Computed values

[SevenNet-l3i5 (machine-learned potential)] Ba2CuZnO4 [P4/mmm]: V/N = 18.1 Å^3/atom
[TM] MgRuIrSn [F-43m]: V/N = 15.4 Å^3/atom
[r2SCAN] tetragonal Hf3Si2 [P4/mbm], -0.5% biaxial strain in the (001) plane: V/N = 17.8 Å^3/atom
[HSE06] rock-salt ZnTe [Fm-3m]: V/N = 23.6 Å^3/atom [measured: ZnTe (F-43m): volume = 28.22 Å³/atom (diffraction)]